Calculated properties

compound; space group; system; theory; remark; result; measured
InAlGa2P4; Cm; (010) surface, 9.9 Å film; PBE; -; E_vac − E_VBM 5.45 eV; -
MnCrTe2; R3m; -; MACE-MPA-0 (machine-learned potential); -; "modulus of rigidity (Hill average) 9.88 GPa; VRH-averaged elastic modulus E 27.23 GPa; second-order elastic constant C11 55.87 GPa; second-order elastic constant C12 31.17 GPa; second-order elastic constant C13 26.81 GPa; second-order elastic constant C33 54.70 GPa"; -
In4Al2P3As3; Cm; -; PET-OMat-S (machine-learned potential); -; cell volume per atom 25.9 Å³ per atom; -
Nb2AsP; Imm2; (0 1 0) facet, 5.1 Å thick film; PBE; -; E_vac − E_F 4.38 eV; -
W2B; I4/mcm; -; LDA; -; average DOS within approximately ±0.4 eV of the Fermi level 0.558 states/eV per atom; -
InScYN3; Imm2; -; PET-OMat-S (machine-learned potential); -; minimum optical phonon frequency ω_min at the Γ point (imaginary modes negative) 116.6 1/cm; -
corundum-type Ti2O3; -; -; PW91; doubtful; average DOS within approximately ±0.2 eV of the Fermi level 0.415 states/eV per atom; -
Ga7Al5C3; P1; -; SevenNet-l3i5 (machine-learned potential); -; cell volume per atom 19.5 Å³ per atom; -
Mo4S5Se3; P3m1; -; PBE+D3(BJ); -; "theoretical max. energy gap near E_F 0.516 eV; theoretical energy gap between occupied and unoccupied states 0.516 eV"; -
CrCuO2; C2/m; neutral O_i center, supercell of 32 atoms; HSE06; -; "theoretical energy gap between occupied and unoccupied states 1.227 eV; total spin moment m_s of the cell 2 μB; highest spin moment of any atom 2.887 μB"; -
CdMg3H5F3; Amm2; -; HSE06@PBE; -; theoretical E_gap 3.91 eV; -
Cr2PbSnO8; Immm; -; PBEsol; -; cell volume per atom 11.2 Å³ per atom; -
MgSiO3; R32; -; revPBE+D3; doubtful; harmonic average of the effective mass of holes over crystal directions 2.721 m₀; -
Cs4Sb3As2P; Cm; -; PBE; -; "nearest-neighbor distance averaged over P atoms 2.277 Å; nearest-neighbor distance averaged over As atoms 2.281 Å"; -
wurtzite GaN; P63mc; neutral N vacancy, 36-atom cell; PBEsol; doubtful; "total spin moment m_s of the cell 0.411 μB; highest spin moment of any atom 0.034 μB"; -
Sb2Se3; Pnma; 2D sheet, 2 layers thick; PBE+rVV10L; -; E_vac − E_VBM 4.99 eV; Sb2Se3 (orthorhombic, Pbnm setting, Pnma): ionisation energy = 5.13 eV ((100) face, XPS valence band edge and secondary electron cut-off)
Al2AsSb; P3m1; (11-20) facet, 8.4 Å thick film; PBE; -; conduction band minimum below the vacuum level 3.89 eV; -
LaNbO4; I41/a; (001) surface, 5.7 Å film; WC; -; theoretical E_gap 4.01 eV; bulk LaNbO4 (monoclinic fergusonite, C2/c): band gap = 4.35 eV (powder, UV-vis diffuse reflectance)
NbSiAs; -; (100)-oriented slab, about 10 Å thick, with tin in place of the outermost arsenic; WC; -; average DOS within approximately ±0.2 eV of the Fermi level 0.508 states/eV per atom; -
Mo4Se7Te; P3m1; neutral v_Mo center (site 1 of 4), 48-atom supercell, referenced to the pure elements; r2SCAN+rVV10; doubtful: it includes the strain energy of another functional's geometry; energy of formation 3.87 eV; -
La4S5O; Cm; -; MACE-MPA-0 (machine-learned potential); -; E_f -2.40 eV atom⁻¹; -
WNbO4; Cmmm; (010) surface, 7.0 Å film; PBE; doubtful: it includes the strain energy of another functional's geometry; surface energy per unit area 0.94 J m⁻²; -
Al3GaS6; Cm; (0 1 0) facet, 3.6 Å thick film; r2SCAN; -; E_vac − E_VBM 5.84 eV; -
CuAl; R-3m; (10-10) facet, 4.8 Å thick film; AM05; -; E_vac − E_F 4.25 eV; -
CuNiIr; P3m1; -; PBEsol; -; "average DOS within approximately ±0.4 eV of the Fermi level 1.210 states/eV per atom; spin polarization near E_F -17.57 %; highest spin moment of any atom 0.465 μB"; -
cotunnite-type CaH2; Pnma; neutral Ca vacancy, 24-atom cell, Ca-rich; PBEsol; doubtful: it includes the strain energy of another functional's geometry; energy of formation 3.86 eV; -
CuPt-ordered InGaP2; R3m; (11-20) surface, 8.0 Å film; PBEsol+D3(BJ); doubtful: it includes the strain energy of another functional's geometry; surface energy per unit area 0.97 J m⁻²; -
SnSiO4; Cmmm; (0 1 0) facet, 6.4 Å thick film; PBEsol; -; conduction band minimum below the vacuum level 5.94 eV; -
In2NP; P3m1; (11-20) facet, 3.8 Å thick film; PET-OMAD-S (machine-learned potential); -; surface energy per unit area 0.47 J m⁻²; -
In4AlAs5; Cm; neutral As vacancy (site 1 of 5), 30-atom cell; r2SCAN; -; "mean outward relaxation of the nearest neighbours around the defect -0.194 Å; largest atomic shift in the host crystal 0.708 Å"; -
Au2Ag; Immm; (0 1 0) facet, 6.1 Å thick film; PBEsol; -; "average nearest-neighbor distance 2.847 Å; film thickness t from the outermost nuclear positions 4.043 Å; minimum nearest-neighbour distance 2.843 Å"; -
BiSbSeTe2; R3m; 2D sheet, 3 layers thick; rev-vdW-DF2; doubtful; conduction band minimum below the vacuum level 4.74 eV; -